Calculated properties

We ran r²SCAN+D3(BJ) on alpha-BeCl2 (Ibam) (+2% biaxial strain in the (100) plane, other dimensions held) and found that its CBM effective mass is 0.66 m0. When cubic indium monotelluride (F-43m) is calculated with revPBE, the mean density of states in a window of roughly ±0.2 eV centred on EF is 0.818 states/eV per atom and the mean Fermi speed is 4.020 10⁵ m/s. We ran PET-OMAD-S (machine-learned potential) on orthorhombic Ba2CaHf3O9 (Amm2) (under uniaxial strain of -2.4% in the [100] direction) and found that its elastic strain energy is 7.752 meV atom⁻¹ and its uniaxial normal stress (compression negative) is -7.469 GPa. When face-centered cubic thallium (+3% shear, axes [001] and [110]) is calculated with rSCAN, the mean density of states in a window of roughly ±0.2 eV centred on EF is 0.513 states/eV per atom and the mean Fermi speed is 12.13 10⁵ m/s. We ran DFT-PBE on trigonal MgFeNi3Al5 (P3m1) and found that its magnetic moment per atom is 0.1 Bohr magnetons per atom. We ran WC on TiO2 (P3121) (-0.5% uniaxial strain along [0001]) and found that its CBM effective mass is 1.16 m0. In experiments on unstrained TiO2 (anatase, I41/amd), the electron mass is 1 m_e (single crystal). When trigonal In2CO (P3m1) is calculated with SevenNet-l3i5 (machine-learned potential), the heat of formation is -0.2 eV/atom. We ran GFN1-xTB (tight binding) on orthorhombic TaRu3O8 (Cmmm) (remark: doubtful: it relaxed to a cell whose proportions differ from the given one's by over 8%) and found that its G_Hill is 67.26 GPa and its E_VRH is 176.6 GPa. When tetragonal SrLaFe2O6 (P4/mmm) (spin-unpolarized) is calculated with WC (remark: doubtful: it includes the strain energy of another functional's geometry), the energy relative to the ferromagnetically initialized state is 802.8 meV per Fe atom. We ran MS2 on SnGe2SiO8 (C2/m) (-1% biaxial strain in the (001) plane) and found that its CBM effective mass is 0.26 m0. We ran HSE06@PBE on an atomically thin sheet of GeBiSbTe4 (in-plane strain: +1%, biaxial) and found that its calculated minimum direct band gap is 0.875 eV. When rhombohedral Li2NbOsO6 (R3) ((0001) in-plane biaxial strain of +1.2%) is calculated with PBE+rVV10L, the mean density of states in a window of roughly ±0.2 eV centred on EF is 0.577 states/eV per atom. We ran SevenNet-0 (machine-learned potential) on rhombohedral LaYAl2O6 (R32) ((0001) in-plane biaxial strain of -0.5%) and found that its elastic strain energy is 0.683 meV atom⁻¹ and its average in-plane stress (tensile positive) is -2.031 GPa. When monoclinic YSc4N5 (C2/m) is calculated with rev-vdW-DF2, the calculated band gap is 0.0 eV. We ran DFT-HSE06 on monoclinic W3MoS2Se6 (Pm) and found that its calculated minimum direct band gap is 1.540 eV. We ran HSE03 on orthorhombic boron nitride (Fmm2) and found that its calculated band gap is 4.5 eV. Experimentally, BN (hexagonal, P63/mmc) has a band gap of 5.96 eV (indirect). We ran DFT-PBE on tetragonal NaBaZrBiO6 (P42/mmc) (remark: doubtful) and found that its mh* (harmonic average over directions) is 2.118 m0. When orthorhombic CuNiO2 (Pmmm) is calculated with DFT-PBE, the average volume per atom is 9 Å^3/atom. We ran DFT-PBE on fcc calcium (Fm-3m) and found that its average volume per atom is 42 Å^3/atom. Experiment gives it a volume of 43.34 Å³/atom (diffraction). When orthorhombic SnSi3C2Ge2 (Pmm2) ((001) in-plane biaxial strain of +2%) is calculated with GFN1-xTB (tight binding) (remark: doubtful: it relaxed to a cell whose proportions differ from the given one's by over 8%), the average volume per atom is 17 Å^3/atom. When orthorhombic AuPSn2O6 (Pmm2) is calculated with MACE-MPA-0 (machine-learned potential), the lowest optical phonon frequency at Γ (imaginary shown as negative) is -409.9 cm-1. We ran DFT (LDA) on trigonal InAl2Sb2As (P3m1) and found that its heat of formation is -0.2 eV/atom. We ran DFT-r2SCAN on L12 TaIr3 and found that its heat of formation is -0.7 eV/atom. When BiSbSeTe2 (P21/m) (+0.8% biaxial strain in the (010) plane) is calculated with SevenNet-0+D3(BJ) (machine-learned potential), the lowest optical phonon frequency at Γ (imaginary shown as negative) is 30.04 cm-1. When bismuth-IV is calculated with PET-OMat-S (machine-learned potential), the average volume per atom is 32 Å^3/atom. In the lab, Bi (R-3m) shows a volume of 35.38 Å³/atom (diffraction). When rhombohedral MgCdSn2O6 (R3) is calculated with MACE-MPA-0 (machine-learned potential), the G_Hill is 56.49 GPa, the E_VRH is 148.6 GPa, the C11 is 258.4 GPa, the C12 is 120.7 GPa, the C13 is 75.39 GPa and the C33 is 181.8 GPa. When σ-nickel pyrophosphate ((001) in-plane biaxial strain of +2%) is calculated with DFT-PBE (remark: not the ground state), the magnetic moment per atom is 0.4 Bohr magnetons per atom. We ran DFT-HSE06 on cubic Sn5Si3 (P-43m) and found that its calculated band gap is 0.3 eV. When hexagonal MoSSe (P-6m2) ((0001) in-plane biaxial strain of +2%) is calculated with MACE-MPA-0+D3(BJ) (machine-learned potential), the lowest optical phonon frequency at Γ (imaginary shown as negative) is 20.35 cm-1. When CuInGeS4 (I-4) is calculated with DFT-PBE, the average volume per atom is 23 Å^3/atom. When orthorhombic SnSiO4 (Cmmm) ((100) in-plane biaxial strain of -4.5%) is calculated with GW (G0W0@LDA), the calculated band gap is 5.2 eV. When monoclinic TiPtS4 (P2/m) is calculated with PBE+D3(BJ), the calculated band gap is 0.3 eV.